Calculated properties

Compound & Space group & Case & Functional & Remark & Result & experimental value \\
\hline
cesium palladium hydride Cs2PdH6 & Fm-3m & - & PBEsol+DMFT & - & largest lasting magnetic moment of any d shell in the paramagnetic regime 0.020 Bohr magnetons; maximum equal-time d-shell moment 0.831 Bohr magnetons & - \\
cesium tantalum selenide Cs3TaSe4 & I-42m & - & rSCAN & - & hole conductivity effective mass (directional harmonic mean) 2.350 m_0 & - \\
AlPS2Se2 & P1 & - & MACE-MPA-0 (machine-learned potential) & - & mean atomic volume 26 Å³ per atom & - \\
potassium tetratitanate & C2/m & under uniaxial strain of +2.4% in the [010] direction, other dimensions fixed & HSE06 & - & conduction-band effective mass 2.68 m_0 & - \\
intermetallic TaWCo9Cu & R3m & - & PBEsol & - & B0 256 GPa & - \\
manganese palladium nitride MnPdN2 & I-42d & -1.2% [100] uniaxial strain & PET-MAD-S 1.6 (machine-learned potential) & - & mean atomic volume 11 Å³ per atom & - \\
Hf3SnSe7Te & P3m1 & ε_biax = +2.4% in the (0001) plane & r²SCAN+rVV10 & - & strain energy per atom 11.57 meV/atom; mean biaxial stress (tension positive) 2.877 GPa & - \\
CaCo2Ge2 & I4/mmm & on the lattice of CaCo2Sn2 & r²SCAN+rVV10 & doubtful: a control may not isolate what it is meant to, or may not be quite as described & DOS within ~0.2 eV of EF 0.650 states/eV per atom & - \\
Ru5Pt2Si2Ge2 & P3m1 & external pressure of 10 GPa & PBEsol & - & calculated band gap Eg 0.0 eV & - \\
cobalt aluminum silicide Co3Al2Si & P4/mmm & magnetic moments reversed on every other (110) plane & PBEsol & - & calculated band gap Eg 0.0 eV & - \\
C12H12N2Te2 & P-1 & - & PET-OMAD-S+D3(BJ) (machine-learned potential) & - & mean atomic volume 11 Å³ per atom & volume 11.63 Å³/atom (93 K, diffraction) \\
intermetallic ScRhPtSn & I-4m2 & +4.5% equibiaxial strain in (110), other strain components zero & MVS & - & DOS within ~0.2 eV of EF 0.478 states/eV per atom; mean carrier speed at the Fermi energy 2.653 10⁵ m/s & - \\